First-principles data

Measurements on InTe (Fm-3m) find a volume of 29.22 Å³/atom (diffraction). When B2 InTe is calculated with PW91, the mean atomic volume is 29 Å³ per atom.